Simulation summary

Crystal  Symmetry  experiment  Functional  V/N [Å^3/atom]
Na3Mn2TaS6  C2/m  -  r2SCAN  19.4
C$_{6}$H$_{4}$N$_{2}$S$_{2}$  P2$_{1}$/c  volume = 12.59 Å³/atom (293 K, diffraction)  r2SCAN+rVV10  11.9
EuBiV$_{2}$O$_{8}$  I$\bar{4}$m2  -  r2SCAN  14.2
Ca$_{2}$VWO$_{6}$  C2/m  -  r2SCAN+U  11.7
Cs2KCoCl6  Immm  -  r2SCAN+U+rVV10  29.7
BaCa$_{2}$Al  P4mm  -  r2SCAN  39.1
Sr$_{4}$Ge$_{2}$Bi$_{5}$  P2/m  -  r2SCAN+rVV10  32.1
NaTaSiO$_{5}$  C2/c  -  r2SCAN  12.2
Hf$_{4}$SnC$_{2}$Te  P$\bar{6}$m2  -  r2SCAN  17.5
SrPaCl6  R-3  -  r2SCAN+rVV10  30.6
Ra2Pu2O7  Imma  -  r2SCAN+U  17.6
Bi6AuO12  R-3  -  r2SCAN  15.1
Sr(AsF$_{6}$)$_{2}$  I$\bar{4}$2d  -  r2SCAN  17.3
Ta$_{5}$RuPt$_{4}$  P4/mmm  -  r2SCAN  16.1
Na5Br4Cl  Immm  -  r2SCAN+rVV10  24.8
Ni2PtSb6  P-31m  -  r2SCAN  22.1